Simulation summary

Task: estimate the r²SCAN result for tetragonal Ge1 Ni1 Pd1 (P4/nmm) (+1% uniaxial strain along [001], other dimensions held).
Answer: 300 K lattice-scattering resistivity in the basal plane 12.22 μΩ·cm, phonon-limited resistivity along the c axis at room temperature 12.82 μΩ·cm, λ$_{ep}$ 0.127 and electron MFP at room temperature 24.72 nm

Q: What does PBEsol+U+SOC give for CrAlH6 (R-3)?
A: The harmonic average of the effective mass of holes over crystal directions is 0.688 mₑ, the maximum site-projected spin moment is 3.185 μB and the max. abs. orbital moment on a single atom is 0.024 μB.

Q: What does PET-OMat-S+D3(BJ) (machine-learned potential) give for monoclinic As6 B1 Ga1 In4 (Cm)?
A: The S-wave velocity of the polycrystalline material is 2.232 km/s and the θ$_D$^el is 254.7 K.

Task: estimate the r²SCAN result for SrIn2O4 (Pnma) (-2% biaxial strain in the (010) plane).
Answer: ε(0) 12.6
Experiment gives unstrained SrIn2O4 (Pnma) a static permittivity of 11.2 (polycrystal, infrared reflectivity).

Task: estimate the GGA-PBEsol result for trigonal As2 Ca1 La1 Ni2 (P$\bar{3}$m1).
Answer: bulk modulus B$_0$ 91 GPa

Q: What does rSCAN give for cubic Al1 Cu1 (Pm$\bar{3}$m) (+1.6% biaxial strain in the (001) plane)?
A: The density of states within about 0.2 eV of the Fermi energy is 0.274 states/eV per atom, the ⟨v$_F$⟩ is 9.221 10⁵ m/s and the direction-averaged in-plane stress σ$_{ip}$ (positive for tension) is -1.952 GPa.

Q: What does GGA-PBEsol give for tetragonal Au1 In1 Ni2 (P4/mmm) (on the lattice of Pd2AuIn) (remark: without LO-TO splitting)?
A: The highest phonon wavenumber at q = 0 (without LO–TO splitting) is 152 1/cm.

Task: estimate the AM05 result for rhombohedral Al3 Mo1 Y2 (R$\bar{3}$m).
Answer: density of states within about 0.2 eV of the Fermi energy 0.772 states/eV per atom

Task: estimate the r²SCAN+D3(BJ) result for cubic Ba2 Cd1 H6 (Fm$\bar{3}$m).
Answer: lowest ω$_{opt}$(Γ) (< 0 if imaginary) 96.59 1/cm, mean high-frequency relative permittivity 5.080, orientationally averaged refractive index in the long-wavelength limit 2.254 and Δn (n$_e$ − n$_o$) 0.000

Task: estimate the GGA-PBEsol result for hexagonal Ga2 Pd1 Pt1 Ti2 (P$\bar{6}$m2) (at 4 GPa).
Answer: average volume per atom 14.5 Å^3/atom

Task: estimate the PET-OMat-S (machine-learned potential) result for NiInGe (F-43m).
Answer: Hill shear modulus 26.07 GPa, Young's modulus E in the Hill approximation 71.72 GPa, C11 136.0 GPa, C12 76.10 GPa, C44 23.76 GPa and Poisson's ratio from the Hill-averaged bulk and shear moduli 0.376

Q: What does GGA-PBEsol give for tetragonal Co4 Si1 (I4/m) (-1.5% uniaxial strain along [001], other dimensions held)?
A: The lowest ω$_{opt}$(Γ) (< 0 if imaginary) is 197.8 1/cm.

Q: What does GGA-PBEsol give for tetragonal Ag4 Te4 Ti1 (I$\bar{4}$2m)?
A: The C13 is 40.77 GPa, the C33 is 65.82 GPa, the C44 is 15.24 GPa, the Poisson's ratio from the Hill-averaged bulk and shear moduli is 0.357, the longitudinal wave speed c$_L$ in a polycrystal is 3.237 km/s and the S-wave velocity of the polycrystalline material is 1.526 km/s.

Q: What does r²SCAN give for Ta2TiSi2C5 (P3m1) (-4.5% biaxial strain in the (11-20) plane, other dimensions held) (remark: without LO-TO splitting)?
A: The highest phonon wavenumber at q = 0 (without LO–TO splitting) is 887 1/cm.

Q: What does PET-MAD-S 1.6 (machine-learned potential) give for hexagonal Hf1 N6 Nb4 Ta1 (P$\bar{6}$m2)?
A: The Hill shear modulus is 182.9 GPa, the Young's modulus E in the Hill approximation is 440.0 GPa, the C11 is 494.2 GPa, the C12 is 165.6 GPa, the C13 is 81.09 GPa and the C33 is 576.5 GPa.

Q: What does r²SCAN-L give for WMo2Al (P42/mmc)?
A: The ΔE$_f$ is -0.19 eV per atom.

Q: What does HSE give for rhombohedral As2 Ga7 Sb5 (R3m)?
A: The computed direct gap E$_g$,dir is 0.179 eV.

Q: What does CAM-B3LYP give for ZnTe (F-43m) (+1.5% uniaxial strain along [111])?
A: The computed E$_{gap}$ is 4.64 eV.
When unstrained ZnTe (zincblende, F-43m) is measured, the band gap is 2.3 eV.

Q: What does PET-MAD-S 1.6 (machine-learned potential) give for cubic Al2 B1 Rh6 (Fm$\bar{3}$m)?
A: The lowest ω$_{opt}$(Γ) (< 0 if imaginary) is 35.50 1/cm.

Task: estimate the HISS result for tetragonal Ag1 Mg1 Na1 Si1 Te4 (I$\bar{4}$) (remark: doubtful).
Answer: harmonic average of the effective mass of holes over crystal directions 0.663 mₑ

Task: estimate the GGA-PBEsol result for rhombohedral Ta1 W6 (R$\bar{3}$m).
Answer: bulk modulus B$_0$ 307 GPa

Q: What does GGA-PBEsol give for MgPt2In (I4/mmm)?
A: The direction-averaged ρλ is 12.35 10⁻¹⁶ Ω m², the ρ$_{0λ}$ within the basal plane is 19.30 10⁻¹⁶ Ω m², the c-axis resistivity–mean free path product is 7.183 10⁻¹⁶ Ω m², the Poisson's ratio from the Hill-averaged bulk and shear moduli is 0.324, the longitudinal wave speed c$_L$ in a polycrystal is 4.231 km/s and the S-wave velocity of the polycrystalline material is 2.160 km/s.

Q: What does GGA-PBEsol give for trigonal Al1 As1 In2 Sb2 (P3m1) (+2% biaxial strain in the (0001) plane, other dimensions held) (remark: without LO-TO splitting)?
A: The highest phonon wavenumber at q = 0 (without LO–TO splitting) is 327 1/cm.

Task: estimate the WC result for zinc-blende indium(III) phosphide (F$\bar{4}$3m) (+3.6% shear strain between [110] and [001]).
Answer: computed E$_{gap}$ 0.37 eV
Measurements on unstrained InP (sphalerite, F-43m) find a band gap of 1.3 eV.